Calculated properties

Cr4 Mo1 N5 (P-6m2) was studied in LDA, where its volume equals 8 Å³ per atom.
Within PBE, Mo6 Pb1 Sn1 (Pm-3) (on the lattice of Nb6PbSn) is found to have an average nearest-neighbour interatomic distance of 2.675 Å and an average of the 14 shortest interatomic distances from the Mo site of 3.104 Å.
C2 Hf5 N3 (I4/mmm) (-2.4% uniaxial strain along [001]) was studied in LDA, where its average DOS within approximately ±0.2 eV of the Fermi level equals 0.228 states/eV per atom.
Within rSCAN, Hf3 Re1 S4 Se4 (P3m1) (at 4 GPa) is found to have a computed electronic band gap of 0.0 eV.
Within HSE06, scandium orthoaluminate (C2/c) is found to have a computed electronic band gap of 5.8 eV.
Within RPBE, Li6CSe (P-6m2) is found to have an average DOS within approximately ±0.2 eV of the Fermi level of 0.099 states/eV per atom.
Within PET-OMat-S (machine-learned potential), Si4 Sn1 (C2/m) (on the lattice of GeSi4) is found to have an isotropic shear modulus μ (Hill approximation) of 45.51 GPa, a Young's modulus (Voigt–Reuss–Hill average) of 119.4 GPa, a Poisson's ratio (Hill) of 0.312, a polycrystalline P-wave velocity of 6.750 km s⁻¹, a shear sound speed (polycrystalline) of 3.528 km s⁻¹ and a Debye characteristic temperature from elastic data of 426.0 K.
Measurements on Ir1 Sn4 (I41/acd) find a volume of 22.66 Å³/atom (diffraction). Ir1 Sn4 (Ccce) was studied in PBE, where its volume equals 24 Å³ per atom.
Within PBE, Cs1 Mo1 O8 W1 Y1 (P3m1) is found to have a bulk modulus of 19 GPa.
Within PBEsol, Ba2 O9 Sr1 Ti3 (Cmmm) (-1% biaxial strain in the (001) plane) is found to have an E_strained − E_unstrained of 3.100 meV/atom and a mean in-plane stress σ∥ (positive = tensile) of -3.837 GPa.
Within r²SCAN, C6 Si5 Sn1 (P3m1) (+0.75% biaxial strain in the (10-10) plane) is found to have a volume of 11 Å³ per atom.
Ge1 N8 Si5 (I-4) (+3% biaxial strain in the (100) plane) was studied in r²SCAN (remark: without LO-TO splitting), where its maximum zone-center phonon frequency (no LO-TO splitting) equals 922 cm-1.
Within optB88-vdW, Janus SnSSe (P3m1) is found to have a ΔHf of -0.4 eV/atom.
In the lab, KF (Fm-3m) shows a volume of 19.11 Å³/atom (diffraction). Within PBE+D3(BJ), rock-salt potassium fluoride is found to have a volume of 19 Å³ per atom.
Mg1 Mn1 Se2 (I41/amd) was studied in PBE, where its electron effective mass equals 0.27 m0.
Within PBE+D3(BJ), Ga3 In1 Se4 (Cm) (+2.25% uniaxial strain along [100]) is found to have a reciprocal of the direction-averaged inverse hole effective mass of 0.217 m0, an E_strained − E_unstrained of 0.986 meV/atom and a uniaxial stress (tension positive) of 0.590 GPa.
Within HSEsol, N2 O1 Ti2 (Cmc21) (-4.5% uniaxial strain along [100], other dimensions held) is found to have a computed electronic band gap of 3.3 eV.
Bi1 Sb1 Te2 (P3m1) was studied in PBEsol+D3(BJ), where its volume equals 31 Å³ per atom.
Within MACE-MPA-0 (machine-learned potential), N2 O1 Ti2 Zr1 (I4mm) is found to have a ΔHf of -1.9 eV/atom.
Cr4 La1 Si2 (Pnnm) was studied in PBE, where its ΔHf equals -0.2 eV/atom.
Ag1 Br2 Cu1 (P3m1) was studied in optB88-vdW, where its computed electronic band gap equals 0.7 eV.
Au1 Br1 Cl1 In1 (Amm2) was studied in PET-OMAD-S (machine-learned potential) (remark: doubtful: it includes the strain energy of another functional's geometry), where its ΔHf equals -0.4 eV/atom.
Pt4AgAuIn2 (P4/mmm) was studied in PBE, where its volume equals 17 Å³ per atom.
NiCuAl4 (P4/mmm) was studied in SevenNet-l3i5 (machine-learned potential), where its isotropic shear modulus μ (Hill approximation) equals 40.78 GPa, its Young's modulus (Voigt–Reuss–Hill average) equals 108.9 GPa, its elastic stiffness coefficient c11 equals 199.1 GPa, its elastic stiffness coefficient c12 equals 61.31 GPa, its elastic stiffness coefficient c13 equals 84.70 GPa and its elastic stiffness coefficient c33 equals 137.6 GPa.
Within PET-OMat-S (machine-learned potential), C2 F1 Ti3 (P-4m2) is found to have an elastic stiffness coefficient c44 of 27.17 GPa.
Within PET-OMat-S (machine-learned potential), Ge1 N2 Zr1 (P-6m2) is found to have a volume of 13 Å³ per atom.
Within TPSS, B2 rhodium aluminide is found to have a mean Fermi speed of 5.866 10⁵ m/s.
Al1 Cu2 Ni1 (Cmmm) (-3% biaxial strain in the (010) plane) was studied in PBE, where its average DOS within approximately ±0.2 eV of the Fermi level equals 0.490 states/eV per atom, its mean Fermi speed equals 4.917 10⁵ m/s, its E_strained − E_unstrained equals 9.128 meV/atom and its mean in-plane stress σ∥ (positive = tensile) equals -4.105 GPa.
Within PET-OMat-S (machine-learned potential), Cd1 Mg2 O6 Zn3 (P3m1) (+2.4% biaxial strain in the (11-20) plane) is found to have a volume of 11 Å³ per atom.
Within PET-OMAD-S (machine-learned potential), C1 Mo1 Si1 (I4mm) is found to have a lowest optical-branch frequency at the BZ center (negative for an imaginary mode) of 182.8 cm-1.
C2 Si1 Ti1 (P63mc) (on the lattice of HfSiC2) was studied in SCAN, where its computed direct gap Eg,dir equals 1.290 eV.
Ga3 In5 N8 (P-4) (+0.5% biaxial strain in the (001) plane) was studied in GFN1-xTB (tight binding), where its E_strained − E_unstrained equals 0.271 meV/atom and its mean in-plane stress σ∥ (positive = tensile) equals 0.556 GPa.